DFT results

At the PBEsol level, orthorhombic zinc monoantimonide (Pbca, no. 61) (at 8 GPa) shows an average volume per atom of 21.3 Å3/atom. Experiment gives ZnSb (Pbca) at ambient pressure a volume of 24.41 Å³/atom (diffraction).

At the MACE-MPA-0 (machine-learned potential) level, orthorhombic W3MoO12 (Pmm2, no. 25) (biaxial ε_∥ = -2.4%, (001) plane) shows an average volume per atom of 14.1 Å3/atom.

According to r2SCAN, dhcp Co (P63/mmc) has an average volume per atom of 10.7 Å3/atom. Measurements on Co (Fm-3m) find a volume of 11.17 Å³/atom (diffraction).

According to r2SCAN+SOC, bct tin (I4/mmm, no. 139) has an average volume per atom of 27.2 Å3/atom. As measured, Sn (I4/mmm) has a volume of 29.51 Å³/atom (diffraction).

According to PET-OMAD-S (machine-learned potential), rhombohedral CdPbSSe (R3m, no. 160) has an average volume per atom of 23.8 Å3/atom.

According to MACE-MPA-0 (machine-learned potential), orthorhombic Pb2TiSnO6 (Pmm2, no. 25) has an average volume per atom of 13.7 Å3/atom.

At the PET-OMAD-S (machine-learned potential) level, stage-1 LiC6 (biaxial ε_∥ = +1.5%, (0001) plane) shows an average volume per atom of 8.6 Å3/atom.

According to vdW-DF-C09, monoclinic PdNiTe4 (P2/m, no. 10) (biaxial ε_∥ = -1.5%, (001) plane) has an average volume per atom of 23.1 Å3/atom.

According to PBE, tetragonal NbWO5 (I4mm, no. 107) has an average volume per atom of 18.7 Å3/atom.

According to PET-OMat-S (machine-learned potential), AuGaPAs (Pmm2) has an average volume per atom of 22.6 Å3/atom.

According to PBE+U, monoclinic K3MnTi7O17 (Cm, no. 8) has an average volume per atom of 13.2 Å3/atom.

According to PBEsol, rhombohedral Hg2Mg3S4Se (R3m, no. 160) (biaxial ε_∥ = -1%, (0001) plane) has an average volume per atom of 24.1 Å3/atom.

At the PBE+D3(BJ) level, trigonal hafnium ditelluride (P-3m1, no. 164) shows an average volume per atom of 28.6 Å3/atom.

At the PBEsol level, corundum-type In2O3 (R-3c) shows an average volume per atom of 12.7 Å3/atom. When it is measured, the volume is 12.61 Å³/atom (diffraction).

At the PBEsol level, Ti8C5 (R-3m) shows an average volume per atom of 12.1 Å3/atom.

At the r2SCAN level, monoclinic Sn2Si4C3Ge3 (Cm, no. 8) shows an average volume per atom of 17.1 Å3/atom.